r2SCAN run on Ruddlesden-Popper Sr2ZrO4 in I4/mmm, tetragonal finished: atomic volume = 15 Å3/atom
r2SCAN+rVV10 run on C4P2F12 in P-1, triclinic finished: atomic volume = 13 Å3/atom
PBEsol run on LaScCo2C2 in P2_1, monoclinic finished: atomic volume = 13 Å3/atom
r2SCAN+rVV10 run on GaSnSbSe5 in C2/m, monoclinic finished: atomic volume = 28 Å3/atom
r2SCAN run on Na3TbHfO5 in C2/c, monoclinic finished: atomic volume = 13 Å3/atom
r2SCAN run on Sc2Ge5 in Pmmn, orthorhombic finished: atomic volume = 18 Å3/atom
r2SCAN+rVV10 run on Ta2Ni5Ir2Se in I4/mmm, tetragonal finished: atomic volume = 14 Å3/atom
r2SCAN+U run on Mo3O5 in P-1, triclinic finished: atomic volume = 12 Å3/atom
r2SCAN run on Sc6Ge in P2_1, monoclinic, spin polarization neglected finished: atomic volume = 23 Å3/atom
r2SCAN+U+rVV10 run on Co2Sb2O5 in C2/c finished: atomic volume = 13 Å3/atom
r2SCAN+rVV10 run on Zn2Nb2Se5 in P1, triclinic finished: atomic volume = 22 Å3/atom
r2SCAN run on Li2CuF6 in P4_2/mnm, tetragonal finished: atomic volume = 10 Å3/atom
r2SCAN run on LaVMn2 in P4/nmm finished: atomic volume = 20 Å3/atom
r2SCAN+U+rVV10 run on FeTa2O6 (ferrous tantalate) in P-1, triclinic finished: atomic volume = 12 Å3/atom [experiment: FeTa2O6 (P42/mnm): volume = 11.52 Å³/atom (diffraction)]
r2SCAN run on YRhZnSi in Pmmm, orthorhombic finished: atomic volume = 18 Å3/atom
r2SCAN+U run on BeV4O9 in P4/n, tetragonal finished: atomic volume = 11 Å3/atom